We ran r2SCAN meta-GGA on Ca2Ag3Sn [R-3m] and found that its resistivity ρ at 300 K is 22.5 μΩ-cm.
We ran PET-OMAD-S (machine-learned potential) on Ba3 O9 Sn1 Ti2 [P-3m1] and found that its Hill shear modulus is 102.7 GPa, its VRH-averaged elastic modulus E is 254.0 GPa, its C11 is 302.0 GPa, its C12 is 94.20 GPa, its C13 is 87.66 GPa and its C33 is 307.9 GPa.
We ran optB88-vdW on Co3 Ga1 In2 Sc6 [Cmmm] and found that its magnetization M is 0.14 μB/atom.
Measurements on AgBr0.75I0.25 (alloy, Fm-3m) find a band gap of 2.45 eV (4.2 K, analysis of the indirect optical absorption edge). We ran PBE0 on ordered AgBr0.75I0.25 [Pm-3m] and found that its calculated band gap is 2.44 eV.
We ran MACE-MPA-0 (machine-learned potential) on Ca2 N4 Sn1 Zr1 [P2/m] (at 4 GPa) and found that its V/N is 13.1 Å^3/atom.
When In4 N1 P3 [R3m] ((0001) in-plane biaxial strain of +2%) is calculated with BLYP (remark: doubtful: the average over energy may be far from the value at the Fermi level itself, and can even change the other way), the near-Fermi-level density of states (DOS, window half-width ≈ 0.2 eV) is 0.057 states/eV per atom.
When Al2TeSe [C2] is calculated with AM05 (remark: doubtful: it includes the strain energy of another functional's geometry), the formation enthalpy is -0.26 eV per atom.
We ran PBE0 on In1 O6 Sc1 Zn3 [R3m] and found that its calculated band gap is 3.73 eV.
We ran PET-OMat-S (machine-learned potential) on Br2 Ca1 Cl4 Cs1 In1 [C2] (remark: without LO-TO splitting) and found that its top zone-centre optical mode is 242 cm^-1.
When BaO (Fm-3m) is measured, the band gap is 4.2 eV (single crystal). When rock-salt BaO is calculated with EV93, the calculated band gap is 2.48 eV.
When Ir3 Zn1 [Pmmm] is calculated with vdW-DF-cx, the near-Fermi-level density of states (DOS, window half-width ≈ 0.2 eV) is 0.852 states/eV per atom and the average electron speed at the Fermi level is 3.748 10⁵ m/s.
We ran DFT (PBEsol) on Fe1 Ti2 V3 [R-3m] and found that its near-Fermi-level density of states (DOS, window half-width ≈ 0.2 eV) is 0.886 states/eV per atom, its Hill shear modulus is 64.05 GPa, its VRH-averaged elastic modulus E is 172.3 GPa, its C11 is 259.4 GPa, its C12 is 130.9 GPa and its C13 is 155.1 GPa.